ZrAuAl (P6_3/mmc, #194), +1.5% uniaxial deformation along [11-20]
functional: r²SCAN
V/N: 18 Å³/atom

YPdZn4 (R3m, #160)
functional: GGA-PBEsol
V/N: 16 Å³/atom

NaTaN2 (I-42d, #122)
functional: LAK
V/N: 16 Å³/atom

AlSnSbTe4 (R3m, #160)
functional: optPBE-vdW
V/N: 32 Å³/atom

LiMgHgP (F-43m, #216)
functional: SCAN+rVV10
V/N: 18 Å³/atom

CuAl3 (Pm-3n, #223)
functional: TM
V/N: 15 Å³/atom

HfNiCuIn (F-43m)
functional: MS0
V/N: 15 Å³/atom

D019 WCo3 (P63/mmc)
functional: PET-OMat-S (machine-learned potential)
V/N: 12 Å³/atom
experiment: volume = 11.69 Å³/atom (diffraction)

TaCoRh (C2/m, #12), (001) biaxial strain, ε = -1.5%
functional: PET-OMat-S (machine-learned potential)
V/N: 14 Å³/atom

TiSnTaS6 (P3m1, #156)
functional: r²SCAN+D3(BJ)
V/N: 20 Å³/atom

Na2Al2S3Te (C2, #5)
functional: DFT-LDA
V/N: 24 Å³/atom

cooperite (platinum(II) sulfide)
functional: revTPSS
V/N: 19 Å³/atom
experiment: volume = 18.36 Å³/atom (diffraction)

CaY2InO (P4/mmm, #123)
functional: HSE
V/N: 22 Å³/atom

In2NAs (P3m1)
functional: PET-MAD-S 1.6 (machine-learned potential)
V/N: 21 Å³/atom

RbCsBr2 (R-3m, #166)
functional: HSE
V/N: 46 Å³/atom

Ni3WB4 (Cm, #8)
functional: PET-OMat-S (machine-learned potential)
V/N: 9 Å³/atom